1. Ni₂CdO₄ (I4₁/a), lithium dopant on a cadmium site, 1 in 4: DFT-HSE06 net spin moment of the cell 7 μB, largest spin moment on one atom 0.879 μB
2. (101̄0)-oriented hexagonal H₄NF surface, 7.5 Å film: HSEsol electron affinity 0.72 eV
3. Ge₂BiSb₃Te₄Se₄ (Cm): DFT-PBEsol volume 29.1 Å³/atom
4. In3GaP4 (P-43m), Pb substituting for Ga, 1 in 4: DFT-r2SCAN substitution energy 1.83 eV
5. SnGe₃TeSe₃ (Pm), neutral germanium monovacancy (next to 2 Se and 1 Te), 32-atom cell: rVV10 mean outward shift of the defect site's first shell of neighbours 0.076 Å, largest shift of a host atom 0.308 Å
6. YSc₃In₂N₆ (Pmm2): DFT-PBEsol mean electron mass 0.39 m_e
7. Ni3Sn2Bi2 (C2/m): DFT-PBEsol shortest distance between two atoms 2.597 Å
8. GaAlNP (P3m1): PBE+D4 computed band gap 0.00 eV
9. M'-type yttrium orthotantalate: HSE06@PBE computed widest gap near the Fermi level 5.936 eV, computed gap between filled and empty levels 5.936 eV; vs measured: optical gap = 5.1 eV (at an unstated temperature, from absorption and luminescence, on a powder)
10. Bi₂Sb₂Se₃Te₃ (Cm): PET-OMAD-S+D3(BJ) (machine-learned potential) shear modulus (Hill average) 21.89 GPa, Young's modulus (Hill average) 56.58 GPa
11. (010)-oriented TaVO₅ surface (P2₁/m), 7.4 Å film: LDA+U (remark: doubtful: it includes the strain energy of another functional's geometry) surface energy 0.86 J/m2
12. Ge5Si2C (P3m1), (11-20) surface, 9.4 Å film: PET-OMAD-S (machine-learned potential) (remark: doubtful: the cells may differ in a second way, such as a distortion that only some of them made, so their differences needn't come from the stated change) surface energy 0.49 J/m2
13. WC-type molybdenum mononitride (P6̄m2): DFT-PBEsol density of states within about 0.2 eV of the Fermi level 0.531 states/eV per atom, mean Fermi velocity 6.425 10⁵ m/s
14. ZrSn₃S₈ (C2/m): PBE+D3(BJ) lattice constant a 23.88 Å, lattice constant b 3.654 Å, lattice constant c 6.370 Å
15. YLuO3 (R32): DFT-PBE energy of formation -3.53 eV/atom
16. greenockite (cadmium(II) sulfide), (101̄0) slab, 14.5 Å film: PBE+D3 ionization energy 5.96 eV; vs measured: CdS (P63mc): ionisation energy = 7.26 eV (photoemission)
17. Cd₃ZnTe₂Se₂ (Cmm2): DFT-PBE transverse speed of sound in a polycrystal 1.714 km/s, elastic Debye temperature 181.7 K
18. NbTaC2 (P4/mmm), (110) surface, 11.2 Å film: DFT-PBEsol work function 3.64 eV
19. Ba₃Hf₂SnO₉ (P4/mmm): DFT-PBEsol lattice constant a 4.146 Å, lattice constant c 12.37 Å
20. (100)-oriented ordered Ga₀.₅Al₀.₅ surface (C2/m), 9.5 Å film: DFT-PBEsol work function 4.11 eV
21. (100)-oriented Ta₅MoC₆ surface (C2/m), 14.1 Å film: DFT-PBEsol work function 4.27 eV
22. 21R-carborundum, aluminum dopant on a silicon site (site 5 of 7), 4.76% Al: DFT-PBEsol (remark: doubtful) net spin moment of the cell 0.161 μB, largest spin moment on one atom 0.030 μB
23. ordered InP₀.₅As₀.₅ (R3m): PBEsol+D3 (remark: doubtful: it includes the strain energy of another functional's geometry) energy of formation -0.20 eV/atom
24. AlBN₂ (R3m), germanium dopant on an aluminum site, 1 in 7: DFT-PBEsol computed widest gap near the Fermi level 2.872 eV, computed gap between filled and empty levels 0.000 eV
25. CdHgZnTe3 (Imm2), (010) surface, 6.7 Å film: DFT-r2SCAN ionization energy 5.27 eV
26. (112̄0)-oriented ordered SnS₀.₅Se₀.₅ surface (R3̄m), 4.1 Å film: optB86b-vdW computed band gap 1.22 eV
27. BaSnF6 (R-3), (11-20) surface, 11.4 Å film: DFT-PBE surface energy 0.17 J/m2
28. (112̄0)-oriented ordered AlP₀.₅As₀.₅ surface (P3m1), 9.9 Å film: HSE06@PBE computed smallest direct gap 2.531 eV
29. (112̄0)-oriented hexagonal close-packed nickel surface, 7.5 Å film: DFT-PBE net moment 0.68 μB/atom
30. (001)-oriented V₂WGe₆ surface (C222), 13.3 Å film: DFT-PBE density of states within about 0.2 eV of the Fermi level 0.794 states/eV per atom
31. PbCdTe₂ (R3̄m): vdW-DF-C09 density of states within about 0.4 eV of the Fermi level 0.141 states/eV per atom
32. GeSb₂Se₄ (R3m), neutral selenium on the antimony site (site 1 of 2), 28-atom cell, from the pure elements: DFT-PBEsol (remark: doubtful: it includes the strain energy of another functional's geometry) defect formation energy 1.29 eV